{"compound": "BiInO2S", "space_group": "P4mm", "method": "DFT-LDA", "remark": "doubtful: it includes the strain energy of another functional's geometry", "formation energy [eV/atom]": -1.40}
{"compound": "Lu4S3O4", "space_group": "Amm2", "method": "SevenNet-0+D3(BJ) (machine-learned potential)", "remark": "without LO-TO splitting", "highest optical phonon frequency at Γ [cm^-1]": 581}
{"compound": "TiPtHg", "space_group": "P4/nmm", "system": "+3.6% shear strain between [100] and [001]", "method": "MACE-MPA-0 (machine-learned potential)", "lowest Γ-point phonon frequency excluding acoustic modes (imaginary reported as negative) [cm^-1]": 37.31}
{"compound": "MgHfAg4", "space_group": "Cmmm", "system": "pressurized to 3 GPa", "method": "OFR2", "V/N [Å³/atom]": 17.1}
{"compound": "Li2TiN2", "space_group": "P-3m1", "method": "r2SCAN+D3(BJ)-ATM", "remark": "doubtful", "total (electronic + ionic) dielectric constant": 127.4}
{"compound": "Ga3AlAs2Sb2", "space_group": "Pmm2", "system": "+1.6% biaxial strain parallel to (100)", "method": "DFT-LDA", "V/N [Å³/atom]": 25.5}
{"compound": "Zn5S2SeTe2", "space_group": "R3m", "method": "AM05", "hole eff. mass (directional harmonic avg.) [mₑ]": 0.257}
{"compound": "Cd2HgSeTe2", "space_group": "Cm", "method": "PET-MAD-S 1.6 (machine-learned potential)", "V/N [Å³/atom]": 33.2}
{"compound": "CuAuIn4", "space_group": "P4/mmm", "method": "r²SCAN", "remark": "doubtful: differences from other cells or methods may come from unequal k-meshes, smearings or other settings", "average linear CTE at room temperature [ppm/°C]": 18.88, "thermodynamic Grüneisen parameter γ_th at room temperature": 2.192}
{"compound": "K3In2I5", "space_group": "C2/m", "method": "GGA-PBEsol", "compression modulus [GPa]": 14}
{"compound": "Hf3Se2", "space_group": "I4/mmm", "system": "+0.5% strain applied along the [110] axis", "method": "r²SCAN", "calculated VBM–CBM gap [eV]": 0.00}
{"compound": "Sc2ZrTiAg8", "space_group": "I4/mmm", "method": "r²SCAN", "lowest Γ-point phonon frequency excluding acoustic modes (imaginary reported as negative) [cm^-1]": 24.82}
{"compound": "full-Heusler FeCo2In", "method": "r²SCAN", "V/N [Å³/atom]": 13.1, "measured": "volume 11.67 Å³/atom (diffraction)"}
{"compound": "Sr2HfO4", "space_group": "Pbam", "method": "HSE06+BSE", "refractive index at 589 nm including excitonic effects": 2.050}
{"compound": "Sr2CuIrIn4", "space_group": "Amm2", "method": "GGA-PBEsol", "elastic-constant Debye temperature T_D [K]": 222.9}
{"compound": "Ga2AsSb", "space_group": "P3m1", "system": "[11-20] axis strained by +2.4%, remaining dimensions unchanged", "method": "HISS", "calculated E_g (direct) [eV]": 0.378, "E_strain [meV atom⁻¹]": 6.052, "tension-positive uniaxial stress [GPa]": 3.046, "measured": "unstrained GaAs0.5Sb0.5 (alloy, F-43m): band gap 0.81 eV"}